Computed values

1. Ga5As4Sb (space group Imm2), constrained to the Al5As4Sb lattice: DFT-PBEsol (remark: without LO-TO splitting) ω_max(Γ) 257 cm-1
2. BeLi2GeSe4 (space group I-4): PET-OMAD-S (machine-learned potential) (remark: without LO-TO splitting) ω_max(Γ) 490 cm-1
3. Sc3CoAu2 (space group P4/mmm), on the lattice of Sc3CoPd2: hybrid DFT (HSE06) (remark: without LO-TO splitting) ω_max(Γ) 283 cm-1
4. RbK4CuO2S (space group P4/mmm): DFT (r2SCAN) (remark: without LO-TO splitting) ω_max(Γ) 642 cm-1
5. Cs3SbS3 (space group R3m): PET-MAD-S 1.6+D3(BJ) (machine-learned potential) (remark: without LO-TO splitting) ω_max(Γ) 328 cm-1
6. Ge3S4Se2 (space group P3m1): rVV10 (remark: without LO-TO splitting) ω_max(Γ) 358 cm-1
7. Ga3InSbAs3 (space group Pm): GFN1-xTB (tight binding) (remark: without LO-TO splitting) ω_max(Γ) 248 cm-1
8. ZnSnSbBi (space group R3m): DFT-PBEsol (remark: without LO-TO splitting) ω_max(Γ) 182 cm-1
9. Al4Ni3Ru (space group P4/mmm): DFT (r2SCAN) (remark: without LO-TO splitting) ω_max(Γ) 401 cm-1
10. LiO8 (space group Cm), under 1.5 GPa: DFT-PBEsol (remark: without LO-TO splitting) ω_max(Γ) 1514 cm-1
11. Mg2Pd2Al (space group Immm), +1% uniaxial strain along [001]: DFT (r2SCAN) (remark: without LO-TO splitting) ω_max(Γ) 373 cm-1
12. AgCu2Ru (space group F-43m): DFT (LDA) (remark: without LO-TO splitting) ω_max(Γ) 225 cm-1
13. calcium peroxide (CaO2) (space group Immm), -1.5% (100) biaxial strain: DFT-PBEsol (remark: without LO-TO splitting) ω_max(Γ) 904 cm-1
14. rocksalt indium phosphide: DFT (LDA) (remark: without LO-TO splitting) ω_max(Γ) 180 cm-1; vs experiment: InP (zincblende, F-43m): highest zone-centre phonon 308.2 cm⁻¹ (4.2 K, quoted from earlier work)
15. TiCu3 (space group Fm-3m): PET-OMat-S (machine-learned potential) (remark: without LO-TO splitting) ω_max(Γ) 264 cm-1
16. Sc3LaS4 (space group Pm-3m), +1.5% biaxial strain in (001), no Poisson relaxation: DFT-PBEsol (remark: without LO-TO splitting) ω_max(Γ) 385 cm-1
17. Ga2InAlS4Se2 (space group P1), +0.8% [010] uniaxial strain: DFT-PBEsol (remark: without LO-TO splitting) ω_max(Γ) 423 cm-1
18. Sc2S (space group P-3m1): DFT-PBEsol (remark: without LO-TO splitting) ω_max(Γ) 349 cm-1
19. YNiB2 (space group Amm2), +2.25% uniaxial strain along [100]: DFT-PBEsol (remark: without LO-TO splitting) ω_max(Γ) 1009 cm-1
20. Cs2Ca2SbBi (space group P4mm): hybrid DFT (HSE06) (remark: without LO-TO splitting) ω_max(Γ) 187 cm-1
21. SiGeO4 (space group Pnc2): DFT-PBEsol (remark: without LO-TO splitting) ω_max(Γ) 843 cm-1
22. AgBr3 (space group R-3m): hybrid DFT (HSE06) (remark: without LO-TO splitting) ω_max(Γ) 185 cm-1
23. Cu2Ga2SO3 (space group Cm): SevenNet-0 (machine-learned potential) (remark: without LO-TO splitting) ω_max(Γ) 570 cm-1
24. VRuNi (space group P-6m2): HISS (remark: without LO-TO splitting) ω_max(Γ) 292 cm-1
25. InSrP (space group P3m1): PET-OMAD-S (machine-learned potential) (remark: without LO-TO splitting) ω_max(Γ) 245 cm-1
26. Cr3Si-type PtTi3, under +1.5% shear between [001] and [110]: DFT (r2SCAN) (remark: without LO-TO splitting) ω_max(Γ) 309 cm-1
27. HfZrGeS6 (space group P3m1), constrained to the ZrTiGeS6 lattice: r2SCAN+rVV10 (remark: without LO-TO splitting) ω_max(Γ) 393 cm-1
28. LiCd9 (space group P4/mmm), constrained to the Ag9Li lattice: MACE-MPA-0 (machine-learned potential) (remark: without LO-TO splitting) ω_max(Γ) 447 cm-1
29. AlAu2Pt (space group I-4m2): MACE-MPA-0 (machine-learned potential) (remark: without LO-TO splitting) ω_max(Γ) 153 cm-1
30. MgRh2Al (space group P4/mmm): DFT-PBEsol (remark: without LO-TO splitting) ω_max(Γ) 359 cm-1
31. ZnMg4O5 (space group R-3m), under 6 GPa: DFT-PBEsol (remark: without LO-TO splitting) ω_max(Γ) 691 cm-1
32. NiAs-type BaO (space group P63/mmc), +2.4% uniaxial strain along [1-100], other dimensions held: SG4 (remark: without LO-TO splitting) ω_max(Γ) 415 cm-1; vs experiment: unstrained BaO (Fm-3m): highest zone-centre phonon 146 cm⁻¹ (infrared TO mode)